Simulation summary

compound & symmetry & case & method & average volume per atom [Å^3/atom] & measured \\
\hline
Al3Co & Immm & - & MACE-MPA-0 (machine-learned potential) & 15.1 & - \\
N2NbSc & P-3m1 & - & r2SCAN & 11.0 & - \\
Cu3AuS2 & R32 & - & PBEsol & 18.2 & - \\
GaInS3 & P61 & +2% (0001) biaxial strain & HSE06 & 24.8 & - \\
PtW8 & I4/mmm & - & r2SCAN & 15.9 & - \\
CdCs2O4Pb & P-1 & - & PBEsol & 17.6 & - \\
Ge4La3Pd2 & C2/m & -1% [010] uniaxial strain & r2SCAN & 23.2 & - \\
Bi2O6Sr & P-31m & 7.5 GPa & PBEsol & 14.7 & Bi2O6Sr (P-31m) at ambient pressure: volume 15.77 Å³/atom (diffraction) \\
Mn3FeCo2Ni6 & Pmm2 & -1% biaxial strain in the (001) plane & PET-OMat-S (machine-learned potential) & 11.2 & - \\
Cu2H4RbTl & F-43m & - & PBEsol & 13.7 & - \\
AuCu3-type Sn3Y & Pm-3m & - & PBEsol & 25.1 & - \\
CH3N3O2Se & P-1 & 8 GPa & r2SCAN+D4 & 9.2 & - \\